First-principles data

Formula; Space group; System; Method; Remark; Result; experiment
In5P2Sb3; Immm; -; PBEsol; without LO-TO splitting; top optical phonon 224 cm⁻¹; -
In₂Se (indium(I) selenide); Cmcm; (001) surface, 15.0 Å film; SOGGA; doubtful: it includes the strain energy of another functional's geometry; surface energy 0.28 J/m²; -
NaAcTe₂ (sodium actinium telluride); -; (11-20)-cut slab, about 9 Å thick ({110} on the underlying cubic axes), with Sb for the outermost Ac; r²SCAN; -; electron affinity 3.91 eV; -
ZrSeTe; -; 2D form; BEEF-vdW; -; electron affinity 5.06 eV; -
GaAl₃P₂As₂; Amm2; -; DD-r²SCANH; -; "calculated widest gap near the Fermi level 2.031 eV; calculated gap between filled and empty levels 2.031 eV"; -
SnSSe; C2; neutral Sn-on-Se antisite, 36-atom cell; MS0; -; "calculated widest gap near the Fermi level 1.331 eV; calculated gap between filled and empty levels 1.331 eV"; SnSSe (alloy, P-3m1): band gap = 1.59 eV (nanostructure, diffuse reflectance)
La₂CdZnAs₂O₂; P-4m2; neutral oxygen self-interstitial, 32-atom cell, from the pure elements; PBEsol; -; defect formation energy -1.95 eV; -
Ca₂AuO₂Br; R-3m; -; MACE-MPA-0 (machine-learned potential); -; energy of formation -2.17 eV per atom; -
LaFe2Si; R3m; (11-20) surface, 3.9 Å film; PBEsol; -; net moment 0.77 μB per atom; -
Ba2GeP2; P21/c; -; r²SCAN; -; "calculated widest gap near the Fermi level 0.685 eV; calculated gap between filled and empty levels 0.685 eV"; -
BaAl₂Te₄ (barium aluminum telluride); P4/nbm; -; HISS; -; calculated smallest direct gap 2.595 eV; -
Ti-Mo-Pd compound Ti₂MoPd; Fm-3m; -; EV93; -; "density of states within about 0.2 eV of the Fermi level 0.468 states/eV per atom; mean Fermi velocity 3.739 10⁵ m/s"; -
(100) Li₂ZnSiS₄ surface; I-4; 5.5 Å film; HISS; doubtful: it includes the strain energy of another functional's geometry; surface energy 0.57 J/m²; -
Co2PtNi2; C2/m; (001) surface, 8.1 Å film; HSEsol; doubtful: it includes the strain energy of another functional's geometry; surface energy 1.98 J/m²; -
Ta-Zn-Ga compound TaZn₂Ga₄; I4/mmm; neutral tantalum vacancy, 28-atom cell, from the pure elements; r²SCAN; doubtful; defect formation energy 0.82 eV; -
Ta2TiPt2Se10; Cm; sheet, 2 layers; v2-sregTM; -; density of states within about 0.2 eV of the Fermi level 0.296 states/eV per atom; -
beta-NaFeO2-type lithium thioindate; -; -; GW (G0W0 from r²SCAN); -; calculated smallest direct gap 3.769 eV; band gap = 3.6 eV
HfZrVS₆ (hafnium zirconium vanadium sulfide); R3; 2D form, 1 layer; LDA; -; "density of states within about 0.2 eV of the Fermi level 0.574 states/eV per atom; spin polarisation near the Fermi level 98.82 %; largest spin moment on one atom 0.946 μB"; -
W2Mo; C2/m; Ta substituting for W (next to 6 Mo and 2 W), 1 in 16; r²SCAN-L; doubtful: it includes the strain energy of another functional's geometry; substitution energy -0.54 eV; -
In₃Ga₂Al₃P₈ (indium gallium aluminum phosphide); Cm; thallium at the indium position (site 2 of 3), 1 in 6; r²SCAN; -; substitution energy 1.13 eV; -
In₇P₂As₄Sb; R3m; neutral antimony-on-arsenic antisite (site 3 of 4), 42-atom cell, from the pure elements; r²SCAN+D4; doubtful: it includes the strain energy of another functional's geometry; defect formation energy 0.45 eV; -
ScAuAg; I4mm; (110) surface, 12.4 Å film; r²SCAN+SOC; doubtful: it includes the strain energy of another functional's geometry; surface energy 1.22 J/m²; -
Mn-Fe-Ni compound Mn₂Fe₃Ni₂; C2/m; -; PBEsol; "not the ground state; doubtful"; net moment 0.09 μB per atom; -
FeNi7; P4/mmm; neutral Fe vacancy, 32-atom cell, Fe-rich; PBEsol; -; defect formation energy 2.00 eV; -
YScO₄ (yttrium scandium oxide); Cm; calcium at the yttrium position, 1 in 4; r²SCAN; -; "net spin moment of the cell 0.999 μB; largest spin moment on one atom 0.139 μB"; -
Sr-Mg-In compound SrMg₄In₈; C2/m; neutral indium-on-magnesium antisite, 26-atom cell; PBEsol; -; density of states within about 0.4 eV of the Fermi level 0.430 states/eV per atom; -
CsHg2GaTe4; I222; (001) surface, 9.4 Å film; rMS-RPBEl; doubtful: it includes the strain energy of another functional's geometry; surface energy 0.01 J/m²; -
B2 iron monosilicide; -; antimony at the iron position, 1 in 16; LDA; -; "density of states within about 0.4 eV of the Fermi level 0.675 states/eV per atom; spin polarisation near the Fermi level 8.94 %; net spin moment of the cell 1.444 μB; largest spin moment on one atom 0.223 μB"; -
Zr₈C₅N₃; R-3m; sulfur at the carbon position (site 2 of 3), 1 in 10; r²SCAN+SOC; -; density of states within about 0.4 eV of the Fermi level 0.254 states/eV per atom; -
ZB indium phosphide; -; erbium at the indium position, 1 in 16; PBEsol; doubtful; substitution energy -0.70 eV; -
YbAsO₄ (ytterbium arsenate); I4₁/amd; -; HSE06; -; bulk modulus 159 GPa; -
Ba₃CaTe₄ (barium calcium telluride); P2/c; -; PET-MAD-S 1.6 (machine-learned potential); -; bulk modulus 33 GPa; -